Within BLYP, F$_3$Pt (R-3c) (remark: without LO-TO splitting) is found to have a highest zone-center phonon frequency of 461 cm⁻¹.

Na$_2$RbSc$_3$Se$_6$ (Cm) was studied in r²SCAN (remark: without LO-TO splitting), where its highest zone-center phonon frequency equals 289 cm⁻¹.

MoS$_3$Se$_5$W$_3$ (P3m1) (at a pressure of 3 GPa) was studied in GFN1-xTB (tight binding) (remark: without LO-TO splitting), where its highest zone-center phonon frequency equals 426 cm⁻¹.

hexagonal close-packed Ru (ε_[1-100] = -2%, uniaxial) was studied in r²SCAN (remark: without LO-TO splitting), where its highest zone-center phonon frequency equals 256 cm⁻¹.

OTiY (P4/nmm) was studied in HSE (remark: without LO-TO splitting), where its highest zone-center phonon frequency equals 353 cm⁻¹.

Within r²SCAN, GaHf$_3$N$_2$ (Immm) (remark: without LO-TO splitting) is found to have a highest zone-center phonon frequency of 506 cm⁻¹.

HgMgSe$_2$ (I-42d) (ε_[001] = -2%, uniaxial) was studied in r²SCAN (remark: without LO-TO splitting), where its highest zone-center phonon frequency equals 285 cm⁻¹.

Ga$_2$N$_7$Sc$_2$Y$_3$ (I4/mmm) was studied in SevenNet-l3i5 (machine-learned potential) (remark: without LO-TO splitting), where its highest zone-center phonon frequency equals 714 cm⁻¹.

Within r²SCAN, CdS$_2$Se$_2$Zn$_3$ (Amm2) (lattice parameters set to MgZn$_3$S$_2$Se$_2$ values) (remark: without LO-TO splitting) is found to have a highest zone-center phonon frequency of 315 cm⁻¹.

Within GGA-PBEsol, Cd$_2$Se$_3$Zn (I-4m2) (at a pressure of 6 GPa) (remark: without LO-TO splitting) is found to have a highest zone-center phonon frequency of 238 cm⁻¹.

TaRu2RhAl2 (P4mm) was studied in GGA-PBEsol (remark: without LO-TO splitting), where its highest zone-center phonon frequency equals 398 cm⁻¹.

O$_2$Si (C2) ((010) biaxial strain, ε$_∥$ = -2.4%, ε$_⊥$ = 0) was studied in r²SCAN (remark: without LO-TO splitting), where its highest zone-center phonon frequency equals 1227 cm⁻¹. In experiments on unstrained O2Si (P42/mnm), the highest zone-centre phonon is 966.2 cm⁻¹ (Raman).